| Compound | Space group | Case | Theory | Computed smallest direct gap [eV] | experiment |
|---|---|---|---|---|---|
| (110)-oriented cubic K₃Sb surface | - | 5.9 Å thick film | HSE06@PBE | 0.582 | K3Sb (cubic, Fm-3m): band gap 1.4 eV (p-type) |
| BN | F-43m | (110) surface, 16.7 Å film | HSE06@PBE | 4.570 | BN (hexagonal (layered), P63/mmc): smallest direct gap 6.42 eV (film, 300 K, photocurrent excitation spectroscopy) |
| GeSi2N4 | P21/m | (010) surface, 4.4 Å film | PBE+D3 | 0.739 | - |
| LiInO2 | I41/amd | (001) surface, 7.1 Å film | HSE06@PBE | 2.894 | - |
| GeSb₂SeTe₃ | R3m | - | r2SCAN+rVV10 | 0.382 | - |
| AlCl₃ (aluminum chloride) | C2/m | 2D form, 4 ML | r2SCAN+D4 | 6.008 | - |
| antifluorite Na₂S | - | - | HSE06@PBE | 3.391 | - |
| reidite (ZrSiO4) | I41/a | (101) surface, 12.9 Å film | HSE06@PBE | 5.755 | - |
| galena (PbS) | Fm3̄m | (110)-oriented surface, 12.5 Å thick film | HSE | 1.601 | bulk PbS (rocksalt, Fm-3m): smallest direct gap 0.41 eV (300 K, direct) |
| SnSi3C4 | R3m | - | GGA-PBE | 2.023 | - |
| ZnCd2Hg3S3Te3 | Cm | (010) surface, 19.5 Å film | r2SCAN+rVV10 | 0.424 | - |
| Mg₃Zn₂O₅ (magnesium zinc oxide) | I4/mmm | (110)-oriented surface, 6.4 Å thick film | r2SCAN+D3(BJ)-ATM | 3.311 | - |
| (100)-oriented AuCsBr₃ perovskite surface | I4/mmm | 15.9 Å thick film | GGA-PBE | 1.144 | bulk AuCsBr3 (I4/mmm): band gap 1.6 eV |
| Na2CdSnTe4 | I-42m | (100) surface, 8.2 Å film | LDA | 0.999 | - |
| (001)-oriented clinopyroxene MgGeO₃ surface | C2/c | 10.3 Å thick film | HSE06@PBE | 3.909 | bulk MgGeO3 (Pbca): optical gap 5.68 eV (polycrystal, 295 K, diffuse reflectance) |
| BiSbSeTe₂ | Pm | 2D form, 1-layer-thick film | HSE06@PBE | 1.443 | - |
| (0001)-oriented beta-Ge₃N₄ surface | P6₃/m | 7.7 Å thick film | PBE0@PBE | 2.695 | - |
| Si | - | - | revTPSS | 2.672 | smallest direct gap 3.48 eV |
| 2H-MoTe2 | P63/mmc | sheet, 1 layer | LDA | 1.236 | bulk MoTe2 (P63/mmc): smallest direct gap 1.06 eV (spectroscopic ellipsometry) |
| PtSn₂SSe₅ | Cm | 2D form, 1-layer-thick film | PBE+D3(BJ) | 1.546 | - |
| SnSi3 | C2/m | - | r²SCAN | 0.754 | - |
| (0001)-oriented corundum-type In₂O₃ surface | R3̄c | 9.7 Å thick film | r²SCAN | 1.943 | bulk In2O3 (Ia-3): band gap 2.7 eV |
| SnSSe | C2/m | sheet, 1 layer | PBEsol+D3(BJ) | 1.024 | - |
| Rh₂O₃ (rhodium oxide) | R3̄c | (0001)-oriented surface, 6.9 Å thick film | GGA-PBEsol | 0.338 | bulk Rh2O3 (III, Pbca): band gap 1.2 eV |
| HgZnTe₂ (mercury zinc telluride) | R3m | (112̄0)-oriented surface, 4.4 Å thick film | PBE+D3 | 1.748 | - |
| Cd₂ZnTe₃ (cadmium zinc telluride) | P3m1 | (112̄0)-oriented surface, 9.0 Å thick film | HSE | 2.389 | - |
| AlVC2 | P63mc | (11-20) surface, 4.9 Å film | GGA-PBEsol | 0.496 | - |
| Na3ScCl6 | P21/c | (010) surface, 14.4 Å film | RPBE | 3.275 | - |
| AlAs (aluminum arsenide) | - | - | HSE | 2.849 | smallest direct gap 3.0 eV (300 K) |
| stishovite (SiO₂) | P4₂/mnm | (110)-oriented surface, 15.0 Å thick film | HSE06@PBE | 5.815 | bulk SiO2 (P42/mnm): optical gap 8.75 eV (single crystal, 290 K, optical absorption threshold) |
| Mg₃ZnO₄ (magnesium zinc oxide) | P4/mmm | - | HSE | 4.987 | - |
| In₂SeS | R3m | 2D form, 2 ML | WC | 1.172 | - |